First-principles data

## B1 yttrium monoselenide, at a pressure of 1 GPa
LDA (VWN) results
calculated bandgap: 0.00 eV
lab value: YSe (Fm-3m) at ambient pressure: band gap 0 eV (a metal, no gap)

## hafnium dioxide in P42/nmc, tetragonal
GW (G0W0@PBE) results
calculated bandgap: 6.09 eV
lab value: HfO2 (phase not stated): band gap 5.68 eV (approximate value)

## In2GaAlP4 in P-4m2, +0.5% biaxial strain in the (001) plane
HSE06@PBE results
calculated bandgap: 2.03 eV
lab value: unstrained Al0.25Ga0.25In0.5P (alloy, F-43m): band gap 2.25 eV (disordered alloy, at direct-indirect crossover composition)

## Al3In2CuO8 in Cm, monoclinic
PBE+U results
calculated bandgap: 0.00 eV

## ordered Nb0.75Ta0.25N in Pm-3m, cubic, constrained to the Nb3VN4 lattice
revPBE results
calculated bandgap: 0.00 eV

## rh-indium sesquioxide, ε_biax = +1.5% in the (0001) plane
PBE results
calculated bandgap: 0.97 eV
lab value: unstrained In2O3 (corundum type, R-3c): band gap 3.0 eV (approximate)

## MnFe2Pd4Ni5 in Pmm2
PBE results
calculated bandgap: 0.00 eV

## ordered Sb2Se1.5S1.5 in Pmn21, orthorhombic, ε_biax = -2.4% in the (010) plane
optB88-vdW results
remark: doubtful: the k-points may have missed a band edge, or a crossing of bands
calculated bandgap: 0.88 eV
lab value: Sb2Se1.5S1.5 (alloy, Pnma): band gap 1.33 eV (nanostructure, optical absorption)

## elpasolite cesium sodium yttrium fluoride
GW (G0W0@PBE) results
calculated bandgap: 10.15 eV

## Al3Ga3In2N8 in Pm, monoclinic, Pm ordering, 60% unlike pairs
LDA results
calculated bandgap: 1.12 eV

## Mn3CdTe4 in R3m, rhombohedral, (0001) biaxial strain, ε_∥ = +2.4%, ε_⊥ = 0
PBE results
calculated bandgap: 0.32 eV

## sodium magnesium trifluoride in Pnma, orthorhombic, under uniaxial strain of +4.5% in the [100] direction, other dimensions fixed
HSE03 results
calculated bandgap: 8.61 eV